Ba2BiTaO6 (space group C2/m), light: sun, lifetime: 1, gap: HSE06, bands: semilocal, hole mobility: 0.98 by HSE06, with r²SCAN's spin-orbit correction (remark: with an input set by hand) -> calculated band gap in the cell 2.95 eV [measured: Ba2BiTaO6 (R-3): band gap 3.2 eV (film, 40 nm, optical absorption)]
CaBi$_{2}$O$_{5}$ (space group Pbca) by HSE06, with r²SCAN's spin-orbit correction -> calculated band gap in the cell 1.69 eV
chalcopyrite magnesium silicon arsenide by HSE06, with r²SCAN's spin-orbit correction -> calculated band gap in the cell 1.74 eV [measured: band gap 1.83 eV]
La₃CuSnSe₇ (space group P6₃) by HSE06, with r²SCAN's spin-orbit correction -> calculated band gap in the cell 2.18 eV
half-Heusler LiMgAs by HSE06, with r²SCAN's spin-orbit correction -> calculated band gap in the cell 1.85 eV
ordered In$_{0.75}$Al$_{0.25}$P (space group I$\bar{4}$2m), light: 638, lifetime: 1, gap: HSE06, bands: semilocal, shift: -0.08 by HSE06, with r²SCAN's spin-orbit correction and a shift set by hand (remark: with an input set by hand) -> calculated band gap in the cell 1.90 eV [measured: In0.75Al0.25P (alloy, P63mc): band gap 2.05 eV (nanostructure, 300 K, cathodoluminescence)]
CdInSbTe (space group R3m) by HSE06, with r²SCAN's spin-orbit correction -> calculated band gap in the cell 0.59 eV
Bi$_{2}$HgO$_{5}$ (space group Pbca) by HSE06, with r²SCAN's spin-orbit correction -> calculated band gap in the cell 1.27 eV